Calculated properties

defect chalcopyrite CdIn2Te4, geometry from r2SCAN plus rVV10 nonlocal correlation by PBE0 => computed lowest direct bandgap 2.26 eV [experiment: smallest direct gap = 1.25 eV (293 K, unpolarized, optical absorption)]
wolframite-type MgWO4 (space group P2/c) by r²SCAN+D3 => lattice parameter a 4.668 Å, lattice parameter b 5.666 Å, c-axis lattice parameter 4.910 Å, β 90.45 degrees [experiment: a = 4.689, b = 5.675, c = 4.929 Å (on the paper's own axes)]
cubic Sc2O3 by PBE => enthalpy of formation -3.55 eV per atom [experiment: formation enthalpy = -1908.6 kJ/mol, or -3.9563 eV/atom (Mn2O3 type, 298 K)]
fluorite CdF2 by MACE-MPA-0 (a learned potential that was trained on PBE), at its own relaxed structure and not DFT's => enthalpy of formation -2.17 eV per atom [experiment: formation enthalpy = -700.4 kJ/mol (298 K, fluorine bomb calorimetry)]
312 MAX phase Ti3GeC2 by PBEsol (remark: without LO-TO splitting) => ω_max(Γ) 679 cm^-1 [experiment: highest zone-centre phonon = 664 cm⁻¹ (highest Raman-active mode, A1g, Raman spectroscopy)]
pyrite-type RhSe2 by LDA => volume 17.5 Å³/atom [experiment: volume = 17.84 Å³/atom (diffraction)]
wurtzite ZnS (space group P63mc), on the r2SCAN structure by G0W0 and the Wannier-Mott model, for the lowest exciton, which may be dark or indirect (remark: with the binding by the Wannier–Mott model) => computed E_g (optical) 3.70 eV [experiment: band gap = 3.91 eV (2H, 2 K, gap at Gamma)]
rutile SnO2 (space group P4_2/mnm) by MS2 => lattice parameter a 4.792 Å, c-axis lattice parameter 3.225 Å [experiment: a = 4.74, c = 3.19 Å (rutile)]